DFT results

Crystal & Symmetry & System & Method & Result & experimental value \\
\hline
Tl4TeO5 & P21 & - & r2SCAN+rVV10 & magnetic moment 0.00 Bohr magnetons per atom & - \\
BeTi & Cmcm & - & r2SCAN & calculated E$_{g}$ 0.00 eV & - \\
Ca5(BO3)3F & Cm & - & r2SCAN & cell volume per atom 12.6 A^3/atom & volume = 12.59 Å³/atom (diffraction) \\
LuZrHgGa2 & P4/mbm & no spin & r2SCAN & bulk elastic modulus 96 GPa & - \\
Mo$_{2}$SnPbS$_{6}$ & Pc & - & HSE06 & calculated direct band gap 1.06 eV & - \\
Pd$_{3}$Os$_{3}$W$_{2}$ & P$\bar{6}$m2 & - & r2SCAN & cell volume per atom 14.8 A^3/atom & - \\
RePb$_{2}$CsO$_{6}$ & P2$_{1}$/m & - & r2SCAN & formation energy per atom -1.68 eV per atom & - \\
Ga$_{16}$O$_{23}$ & R$\bar{3}$m & - & r2SCAN & magnetic moment 0.00 Bohr magnetons per atom & - \\
AuKTe$_{2}$ & P4/mbm & - & r2SCAN+rVV10 & magnetic moment 0.00 Bohr magnetons per atom & - \\
YRb$_{2}$CsBr$_{6}$ & Pc & - & HSE06 & calculated E$_{g}$ 5.80 eV & - \\
NaAcS2 & R-3m & - & HSEsol & cell volume per atom 26.7 A^3/atom & - \\
MnAsTe & P21/c & - & r2SCAN & magnetic moment 1.33 Bohr magnetons per atom & - \\
HfMnN$_{2}$ & P2/c & - & r2SCAN & cell volume per atom 11.5 A^3/atom & - \\
Ni$_{3}$Cs$_{4}$F$_{12}$ & P2/m & - & r2SCAN+U & calculated density 4.56 g/cm³; energy relative to competing phases 16 meV atom⁻¹ & - \\
HgBi$_{2}$O$_{6}$ & P$\bar{3}$1m & - & HSE06 & cell volume per atom 14.5 A^3/atom & - \\
RhCoP & P4/nmm & - & r2SCAN & formation energy per atom -0.60 eV per atom & - \\